First-principles data

At the WC level, NiAs-type CrSb(101̄0) (space group P6₃/mmc) (thickness t = 6.8 Å) (remark: doubtful: it includes the strain energy of another functional's geometry) shows a γ_surf of 1.2 J/m².
According to PBE, a Cl-on-Se substitution (Cl(Se)) (site 2 of 4) in WSSe (space group P3m1) (1 in every 12 substituted) (remark: doubtful: it includes the strain energy of another functional's geometry) has a ΔE_sub of 1.0 eV.
According to PBEsol+D3, an atomically thin sheet of BiSbTe₃ (space group P2/m) (2 layers thick) has a VBM depth below vacuum of 4.8 eV.
According to HSE06+D3(BJ), HgCd₂S₂Se(112̄0) (space group P3m1) (thickness t = 4.2 Å) has a calculated bandgap energy of 2.6 eV.
Measurements on bulk AlSb (F-43m) find a smallest direct gap of 2.22 eV. At the LDA level, the (1 1 0) face of aluminum antimonide (AlSb) (space group F4̄3m) (thickness t = 15.4 Å) shows a calculated Eg (direct) of 1.221 eV.
At the PBEsol level, Co3RhAg2Cu2 (space group P1) shows a magnetic moment of 0.7 μB per atom.
When SiO2 (amorphous) is measured, the ionisation energy is 9.4 eV. At the PBE level, the (1 1 0) face of orthorhombic tridymite (SiO₂) (space group C222₁) (thickness t = 4.4 Å) shows a VBM depth below vacuum of 8.3 eV.
At the r²SCAN level, the (010) surface of Si5C2Ge3 (space group Cm) (5.3 Å film) (remark: doubtful: the cell's symmetry or starting geometry may have kept it from a lower structure) shows a density of states N(E) averaged over approximately EF ± 0.2 eV of 0.323 states/eV per atom.
At the r²SCAN level, the (010) surface of CdSb (space group Pbca) (12.4 Å film) shows a VBM depth below vacuum of 4.6 eV.
According to PET-OMAD-S (machine-learned potential), intermetallic MgCu₃ (space group R3̄m) has a bulk modulus B of 101 GPa.
At the LDA level, In₅P₂Sb₃(1 0 0) (space group Imm2) (thickness t = 8.9 Å) shows an electron affinity χ of 4.1 eV.
At the PBE level, CuPt-ordered InGaSb₂(112̄0) (thickness t = 9.1 Å) shows a nearest-neighbor distance averaged over all atoms of 2.726 Å, a slab thickness between the outermost nuclei of 7.719 Å and a shortest interatomic distance of 2.672 Å.